Computed values

At the DFT (r2SCAN) level, rhombohedral HfTi2Cr2N5 in R3m, rhombohedral (under biaxial strain of +1.6% in the (0001) plane) shows a cell volume per atom of 10.0 A^3/atom.
At the r2SCAN+D3(BJ) level, InSeF in C2/m shows a cell volume per atom of 21.2 A^3/atom.
At the PET-OMat-S (machine-learned potential) level, rhombohedral InGaZnO4 in R3m, rhombohedral shows a cell volume per atom of 12.2 A^3/atom.
According to PET-OMat-S (machine-learned potential), Ir5Ni2Si2Ge2 in P3m1 has a cell volume per atom of 14.2 A^3/atom.
According to DFT (r2SCAN), HfZrMo4O16 in Pm (+1.6% biaxial strain in the (001) plane) has a cell volume per atom of 18.3 A^3/atom.
According to EAM (force field), orthorhombic Fe3Cu in Cmcm, orthorhombic has a cell volume per atom of 12.0 A^3/atom.
At the DFT-PBEsol level, rhombohedral Pb2Sn2MgS5 in R3m, rhombohedral shows a cell volume per atom of 23.3 A^3/atom.
At the MS1 level, In2GaBSb4 in I-42m shows a cell volume per atom of 28.7 A^3/atom.
According to LDA+SOC, tetragonal Zr2WSi2 in P4/mbm, tetragonal has a cell volume per atom of 16.4 A^3/atom.
According to mBEEF, monoclinic Y2Al3Si2 in C2/m, monoclinic has a cell volume per atom of 18.9 A^3/atom. In experiments on it, the volume is 19.11 Å³/atom (293 K, diffraction).
At the r2SCAN+D3(BJ)-ATM level, rhombohedral Ar in R-3m, rhombohedral shows a cell volume per atom of 37.3 A^3/atom.
According to N12, FeSi in Pm-3m has a cell volume per atom of 10.5 A^3/atom.
At the DFT-PBEsol level, rhombohedral Ta3In2Te6 in R32, rhombohedral shows a cell volume per atom of 27.5 A^3/atom.
According to r2SCAN+D3(BJ), tetragonal Bi3Se3O2 in I4/mmm, tetragonal has a cell volume per atom of 22.6 A^3/atom.
According to DFT (r2SCAN), monoclinic Ge5Si3C6 in Cm, monoclinic (under biaxial strain of -1% in the (001) plane) has a cell volume per atom of 12.7 A^3/atom.
At the DFT (r2SCAN) level, monoclinic Ag2AuSb4 in C2/m, monoclinic shows a cell volume per atom of 25.0 A^3/atom.